Computed values

rock salt CaTe
functional: DFT-PBEsol
unit cell dimension a: 6.299 Å
crystallographic density D_x: 4.456 g/cm³
mean nearest-neighbor separation: 3.150 Å
average bond length from Te to its 6 closest atoms: 3.150 Å
experimental value: a = 6.35 Å (NaCl type, 298 K), density = 4.33 g/cm³ (B1)

In2AlN3 [P-3m1]
functional: DFT-PBEsol
cell volume per atom: 11.1 Å³ per atom

calcite-type ScBO3
functional: DFT-PBEsol
cell volume per atom: 10.0 Å³ per atom
experimental value: volume = 9.93 Å³/atom (diffraction)

SrZn2N2 [P-3m1]
functional: DFT-PBEsol
C33: 232.7 GPa
C44: 85.76 GPa
ν_H: 0.224
longitudinal sound speed in the polycrystalline material: 6.135 km s⁻¹
speed of sound (shear waves, polycrystal): 3.659 km s⁻¹
θ_D^el: 509.6 K

rock salt MgO, -1% biaxial strain parallel to (111)
functional: DFT-PBEsol
lowest zone-center optical phonon frequency (negative if imaginary): 407.8 cm⁻¹

MgCdBeS3 [P3m1]
functional: r²SCAN+D3(BJ)
calculated E_gap: 2.70 eV

wurtzite HgTe, keeping the CdTe lattice
functional: PET-OMAD-S (machine-learned potential)
shear modulus (VRH average): 10.36 GPa
Young's modulus (Voigt–Reuss–Hill average): 28.68 GPa
C11: 55.84 GPa
C12: 38.97 GPa
C13: 28.68 GPa
C33: 67.25 GPa
experimental value: unstrained HgTe (F-43m): shear modulus = 14.6 GPa (290 K, Hill average from single-crystal stiffnesses), Young's modulus = 39.4 GPa (290 K, Hill average from single-crystal stiffnesses)

cubic CdS [F-43m], under 2 GPa pressure
functional: DFT-r2SCAN
m_e*: 0.15 m_0
experimental value: CdS (P63mc) at ambient pressure: electron mass = 0.2 m_e (0 K)